LaYMn4Si4 (P4/mmm), neutral manganese-on-silicon antisite (4-fold site), 30-atom cell, from the pure elements by SevenNet-l3i5 (machine-learned potential) -> defect formation energy 1.9 eV
BaWO4 (barium tungstate) (C2/c), zinc-for-tungsten substitution, 1 in 4 by mBEEF -> total spin moment ms of the cell 4 Bohr magnetons, largest single-site spin moment (m_max) 0.777 Bohr magnetons
Y2VAsO8 (I-4m2), neutral yttrium-site vacancy (site 1 of 2), 36-atom cell by BEEF-vdW -> total spin moment ms of the cell 3.001 Bohr magnetons, largest single-site spin moment (m_max) 0.412 Bohr magnetons
BaPdGa6 (P4/mmm), lithium-for-palladium substitution, 1 in 4 by r²SCAN+SOC -> mean density of states in a window of roughly ±0.4 eV centred on EF 0.292 states/eV per atom
Bi6Te7S (Cm) by PET-OMat-S (machine-learned potential) (remark: doubtful: it includes the strain energy of another functional's geometry) -> enthalpy of formation -0.2 eV atom⁻¹
TiPt2Zn2 (C2/m), (110) face, 9.8 Å film by GGA-PBEsol -> workfunction 4.9 eV
Zr2S3 (C2/m), (010) surface, 5.4 Å film by r²SCAN (remark: doubtful) -> workfunction 4.4 eV
CuZn3Ga (Cmcm) by optPBE-vdW (remark: doubtful: it includes the strain energy of another functional's geometry) -> enthalpy of formation 0.0 eV atom⁻¹
CoAg2Cu2 (I4/mmm), (001) face, 9.0 Å film by GAM -> workfunction 4.2 eV
Mg3Au2In (P4/mmm) by DFT-LDA (remark: without LO-TO splitting) -> highest optical phonon frequency at Γ 282 1/cm
LaScIn (P4/nmm), Cd substituting for In, 1 in 8 by r²SCAN -> unit-cell parameter a 4.833 angstrom, c-axis lattice parameter 7.721 angstrom, average distance from the impurity site to the 9 nearest atoms 3.253 angstrom, change in average atomic volume -0.305 %
V3Sn (P4/mmm), neutral tin-site vacancy, 32-atom cell by r²SCAN -> mean density of states in a window of roughly ±0.4 eV centred on EF 0.932 states/eV per atom
RuPtO4 (I41md), neutral Pt vacancy, 24-atom cell by GGA-PBEsol -> mean density of states in a window of roughly ±0.4 eV centred on EF 0.548 states/eV per atom
Au3In2Sn (P21/m), (010) face, 3.8 Å film by HSE03 (remark: doubtful: it includes the strain energy of another functional's geometry) -> γ_surf 0.5 J/m^2
1T-niobium disulphide (P-3m1), zinc-for-niobium substitution, 1 in 9 by vdW-DF-C09 -> mean density of states in a window of roughly ±0.4 eV centred on EF 0.446 states/eV per atom
Ca2MnO4 (dicalcium manganate), (010)-cut slab, about 14 Å thick (on the ordered crystal's own axes), with Mg for the outermost Ca by DFT-LDA -> largest single-site spin moment (m_max) 3.023 Bohr magnetons
Sc3MnAl3Si2 (P-62m), (10-10) face, 22.8 Å film by r²SCAN (remark: not the ground state) -> magnetization M 0.3 Bohr magnetons per atom
Y7Rh3 (P63mc), neutral oxygen in an interstitial position, 40-atom cell, Y-rich by r²SCAN -> defect formation energy -5.6 eV
InGaAl2Sb4 (P-42m), neutral antimony-site vacancy, 32-atom cell by r²SCAN -> mean density of states in a window of roughly ±0.4 eV centred on EF 0.367 states/eV per atom
Si5C2Sn3 (Cm), neutral tin-on-silicon antisite (next to 3 Si and 1 Sn), 30-atom cell by r²SCAN -> mean density of states in a window of roughly ±0.4 eV centred on EF 0.176 states/eV per atom
AlBr3 (aluminum tribromide) (C2/m) by HSE06+D3 -> average volume per atom 28 A^3/atom; vs measured: AlBr3 (P21/c): volume 34.16 Å³/atom (293 K, diffraction)
Ta8Nb2MoW (I4/mmm) by PET-MAD-S 1.6 (machine-learned potential) -> aggregate shear-wave velocity VS 1.794 km s⁻¹, Debye temperature ΘD from the average sound velocity 230.3 K
Ba5Al5Si (P-6m2), neutral barium-site vacancy (16-fold site), 44-atom cell by HSE -> mean density of states in a window of roughly ±0.4 eV centred on EF 0.423 states/eV per atom
NiTeBr (P-1) by DFT-LDA -> mean density of states in a window of roughly ±0.4 eV centred on EF 0.807 states/eV per atom